Compound, Symmetry, System, Method, Remark, Result, experimental value
rhombohedral ordered Mg₀.₈Cd₀.₂S, R3m, -, revTPSS, -, theoretical smallest direct gap 2.389 eV, -
trigonal WMo₃Se₆Te₂, P3m1, "neutral Te vacancy defect (Vac(Te)) (site 2 of 2), 36-atom cell, from the pure elements", GGA-PBE, doubtful: it includes the strain energy of another functional's geometry, formation energy 1.53 eV, -
Cd2HgSe3, P3m1, "neutral Cd-on-Hg antisite, 24-atom cell", GGA-PBEsol, -, mean outward shift of the defect site's first shell of neighbours -0.016 Å; largest shift of a host atom 0.016 Å, -
monoclinic niobium diarsenide (NbAs₂), C2/m, -, MACE-MPA-0 (machine-learned potential), -, volume 18.1 Å³ per atom, "volume = 18.01 Å³/atom (295 K, diffraction)"
Bi2Sb2Se3Te3, C2/m, "sheet, 1 layer", r2SCAN+D4, -, theoretical smallest direct gap 1.135 eV, -
orthorhombic ordered Mg₀.₂₅Cd₀.₇₅O(010), Amm2, 4.3 Å film, DFT-LDA, doubtful: it includes the strain energy of another functional's geometry, surface energy 2.29 J/m², -
AuI, P42/ncm, "sheet, 2 layers", PBE+D3(BJ), -, electron effective mass 0.74 electron masses, -
CoAuSi2, Pmc21, -, GGA-PBE, -, volume 14.4 Å³ per atom, -
trigonal K₃NaCr₂O₈, P3̄m1, "Sr dopant on a K site (Sr(K)) (14-fold site), 1 in 6", GGA-PBE, -, net spin moment of the cell 1 μB; largest spin moment on one atom 0.494 μB, -
3R-niobium disulphide, R3m, "2D slab, 1 layer", PBE+D3(BJ), -, cleavage energy 0.55 J/m², -
SiO2, I-4, "(110) surface, 18.5 Å film", DFT-LDA, -, ionization energy 8.07 eV, SiO2 (amorphous): ionisation energy = 9.4 eV
Cd2SeS, P-4m2, -, r²SCAN, -, shear modulus (Hill average) 16.05 GPa; Young's modulus (Hill average) 43.97 GPa; energy of mixing from CdSe and CdS in the F-43m structure 5.687 meV/atom; Poisson's ratio (Hill average) 0.370; longitudinal speed of sound in a polycrystal 3.890 km/s; transverse speed of sound in a polycrystal 1.770 km/s, -
hexagonal GdCo₅, P6/mmm, "Lu dopant on a Gd site (Lu(Gd)), 1 in 6", PET-OMat-S (machine-learned potential), not the ground state, substitution energy -0.35 eV, -
cubic NiMg, Pm3̄m, "Pt dopant on a Ni site (Pt(Ni)), 1 in 16", r2SCAN+rVV10, -, density of states within about 0.4 eV of the Fermi level 0.441 states/eV per atom, -
tantalum tetratelluride (TaTe₄), -, "(110) slab, about 9 Å thick, with Se for the outermost Te", GGA-PBEsol, -, mean distance to the nearest neighbour 2.711 Å; height between the outermost atoms 7.956 Å; distance from a replaced site to the nearest atom of the rest of the film 2.613 Å, -
HfZrS4, C2/m, -, PBE+D3(BJ), -, formation energy -1.70 eV per atom, -
monoclinic TiMo₂WGe₈, Pm, -, PBE+rVV10L, doubtful: it includes the strain energy of another functional's geometry, formation energy -0.18 eV per atom, -
SnGeO4, I41/a, "(001) surface, 10.9 Å film", HSE06@PBE, -, theoretical smallest direct gap 2.649 eV, -
Sn5ZnO6, Pm, -, r2SCAN+D3(BJ), -, hole mass (harmonic mean over directions) 0.766 m_e, -
Sn3GeN2Br2, -, sheet, SCAN, doubtful: it includes the strain energy of another functional's geometry, formation energy -0.12 eV per atom, -
orthorhombic NbWO₄(100), Cmmm, 3.5 Å film, GGA-PBEsol, -, surface energy 1.51 J/m², -
Pt2HgSe3, P-3m1, "Sb substituting for Hg, 25% Sb", optB88-vdW, -, density of states within about 0.4 eV of the Fermi level 0.220 states/eV per atom, -
orthorhombic tritantalum pentanitride (Ta₃N₅), Cmcm, "(001) surface plane, 5.2 Å film", DFT-LDA, -, electron affinity 4.87 eV, -
monoclinic InGaS₃, C2/m, -, WC, doubtful: it includes the strain energy of another functional's geometry, formation energy -0.61 eV per atom, -
monoclinic BiSbBr₆, C2, "2D slab, 2 layers", r2SCAN+D3(BJ), -, ionization energy 6.91 eV, -
trigonal MgCdZn₂S₄, P3m1, "neutral Zn vacancy defect (Vac(Zn)) (site 1 of 2), 32-atom cell", GGA-PBE, "doubtful: the moment doesn't fit the electron count, so bands are partly filled on this k-mesh", net spin moment of the cell 1.574 μB; largest spin moment on one atom 0.263 μB, -
monoclinic TaNb₅N₆, Cm, -, r²SCAN, -, density of states within about 0.4 eV of the Fermi level 0.187 states/eV per atom, -
IrSi, P213, "(001) surface, 4.7 Å film", HSE, "doubtful: the step to a band edge, which was taken from another method's bands, may not hold here", theoretical band gap 0.47 eV, -
wolframite nickel(II) tungstate(001), -, 7.4 Å film, r²SCAN, -, largest spin moment on one atom 1.659 μB, -
2H-lead diiodide, -, "2D slab, 2 layers", rVV10, -, electron affinity 4.05 eV, -
SiGe2N4, I-42d, -, r²SCAN, -, formation energy -0.47 eV per atom, -
orthorhombic NbWCN, Pmm2, "Hf dopant on a W site (Hf(W)), under -4.5% of biaxial strain in the (010) plane (on the ordered crystal's own axes), 1 in 8", r²SCAN, -, density of states within about 0.4 eV of the Fermi level 0.184 states/eV per atom, -